Calculated properties

crystal & symmetry & system & functional & calculated E_gap [eV] & experiment \\
\hline
Zr4NiPd3Bi4 & Fmm2 & - & vdW-DF2 & 0.00 & - \\
NiPtSi(100) slab & P4/nmm & 12.4 Å slab & LDA & 0.00 & bulk NiPtSi (P-62m): band gap = 0 eV (metallic, no gap) \\